Simulation summary

ordered K₀.₅Na₀.₅F [I4₁/amd]; DFT (r2SCAN); volume: 16 Å³/atom
CaMnPb [P4/nmm]; DFT (r2SCAN); volume: 26 Å³/atom
Mn(HPO3)(HPO4) [P1]; r2SCAN+U; volume: 11 Å³/atom
CaTc₂Si₂ [I4/mmm]; DFT (r2SCAN); volume: 17 Å³/atom
Ca₂Zn₃SiP₂ [P6₃/mmc]; DFT (r2SCAN); energy of formation: -0.7 eV/atom
C15 CaAl₂; DFT-PBE; volume: 21 Å³/atom; vs experiment: volume = 21.49 Å³/atom (diffraction)
Hf₈Ni₂Al₉ [P6̄m2]; DFT (r2SCAN); net moment: 0.0 μB/atom
Fe3AlGe2 [P6/mmm]; DFT (r2SCAN); largest atomic moment: 2.28 μB; magnetisation: 0.00 T; size of the spin polarisation at Fermi level: 0.0 %; lead of parallel spins over the best other order: -5 meV per magnetic atom
FeCoSi [P6₃/mmc]; DFT (r2SCAN); calculated band gap: 0.0 eV
MgMnTeO₆ [P312]; r2SCAN+U; volume: 11 Å³/atom
Cs2O [P4/nmm]; DFT-PBE; net moment: 0.0 μB/atom
ScCo₂C₂ [I4/mmm]; DFT (r2SCAN); bulk modulus: 282 GPa
SrBiCuS₃ [Pmmn]; DFT (r2SCAN); volume: 24 Å³/atom
KNi2P2 [I4/mmm]; DFT-PBE; net moment: 0.0 μB/atom
LaMgAl [Imma]; DFT (r2SCAN); volume: 25 Å³/atom
HfIr₂Pt [P4/mmm]; DFT-PBE; shear modulus: 157 GPa; Young's modulus: 393 GPa
LuCr₂Si₂ [I4/mmm]; DFT (r2SCAN); calculated band gap: 0.0 eV
LiFeMoI₆ [P312]; r2SCAN+U+rVV10; density: 5.13 g/cm³; energy above competing phases: -8 meV/atom
Li₂BaPb [Pmmn]; DFT (r2SCAN); volume: 29 Å³/atom
Cu3AlS4 [P3m1]; r2SCAN+rVV10; volume: 17 Å³/atom
LuScIr₆B₄ [P6/mmm]; DFT (r2SCAN); Young's modulus: 351 GPa
Lu₄B₂O₉ [P2₁/c]; PBEsol ΔSCF, scaled to measurement; energy of Ce³⁺'s lowest 4f-5d absorption: 3.06 eV; energy of Ce³⁺'s 5d-4f emission: 2.88 eV
Na₂CdO₂ [Pbcn], ion: Na, by: vacancy, directions: 1; r2SCAN (on a learned potential's structures, which DFT didn't relax again where its forces were small, with any size correction from that potential's own relaxations); migration barrier for Na by vacancies along the easiest path: 0.18 eV
HgCrO4 [Cmcm]; r2SCAN+rVV10; volume: 15 Å³/atom
SrIn₂Se₄ [Cccm]; DFT (r2SCAN); energy of formation: -1.2 eV/atom
LaMnAgGe2 [I-4m2]; DFT (r2SCAN); largest atomic moment: 3.92 μB; magnetisation: 0.47 T; size of the spin polarisation at Fermi level: 42 %; lead of parallel spins over the best other order: 57.3 meV per magnetic atom
Ca₂ZrGeN₄ [I4̄]; DFT (r2SCAN); volume: 15 Å³/atom
CaFe₂O₄ [Cmcm]; r2SCAN+U; energy of formation: -2.2 eV/atom; vs experiment: CaFe2O4 (Pnma): formation enthalpy = -363.37 kcal/mol (298 K)
ordered Mg₀.₈Cd₀.₂S [R3̄m]; HSEsol; net moment: 0.0 μB/atom
TlMnSe₂ [R3̄m]; DFT (r2SCAN); net moment: 1.0 μB/atom
MgFeInTe₄ [P3m1]; DFT (r2SCAN); energy of formation: -0.4 eV/atom
Ca₃BeSiN₄ [C2]; DFT (r2SCAN); net moment: 0.0 μB/atom